First-principles data

DFT (r2SCAN) predicts that Cs2LuAgBr6 (space group Fm-3m, #225) has an energy of formation of -1.92 eV/atom.

r2SCAN0 predicts that ZrAs2O6F2 (space group P-3m1, #164) (at 8 GPa) has a calculated smallest direct gap of 6.841 eV.

HSE06+D3(BJ) predicts that TeAsI (space group P3m1) has a calculated smallest direct gap of 1.550 eV.

PET-MAD-S 1.6 (machine-learned potential) predicts that LiAlSe2 (space group P-3m1, #164) has an energy of formation of -1.18 eV/atom.

DFT (r2SCAN) gives CoPt3 (space group C2/m, #12) ((001) biaxial strain, ε = +3.6%) a calculated band gap of 0.00 eV.

CHGNet 0.3.0 (machine-learned potential) gives A15 V3Pt (space group Pm-3n) (remark: without LO-TO splitting) a top optical phonon of 143 cm-1.

DFT (PBEsol) predicts that RbRhTe2 (space group R-3m, #166) has a volume of 28.5 Å³/atom.

DFT (PBEsol) predicts that Ge4As7N (space group R3) (remark: doubtful: the cell is unstable against strain in DFT) has an elastic constant C11 of 91.11 GPa, an elastic constant C12 of 66.18 GPa, an elastic constant C13 of 45.91 GPa, an elastic constant C33 of 99.66 GPa and an elastic constant C44 of -4.98 GPa.

MS0 gives BeBiO3 (space group R3, #146) a volume of 12.8 Å³/atom.

DFT (r2SCAN) gives CsNa2RhCl6 (space group R-3, #148) (at 2 GPa) a volume of 27.5 Å³/atom.

hybrid DFT (HSE06) gives YLuAl2O6 (space group R-3, #148) (fixed YScAl2O6 cell) a calculated smallest direct gap of 6.488 eV.

DFT (r2SCAN) predicts that trigonal BaSi2 (space group P-3m1) has a resistivity from phonons at 300 K (in the basal plane) of 27.86 μΩ cm, a resistivity from phonons at 300 K (along c) of 48.41 μΩ cm, an electron-phonon coupling constant λ of 0.343 and an electrons' mean free path at 300 K of 9.233 nm.

PET-MAD-S 1.6+D3(BJ) (machine-learned potential) gives TlGaSSe (space group P63mc) (+1.2% biaxial strain in the (0001) plane) a lowest optical phonon at the zone centre (negative if imaginary) of 18.39 cm⁻¹.

hybrid DFT (HSE06) predicts that ScPd5As (space group P4/mmm, #123) has an energy of formation of -0.92 eV/atom.

hybrid DFT (HSE06) predicts that Ga2CO (space group R-3m, #166) has an energy of formation of -0.39 eV/atom.

Experiment gives Nb (Im-3m) a volume of 18.56 Å³/atom (diffraction). GFN1-xTB (tight binding) gives A15 Nb a volume of 20.1 Å³/atom.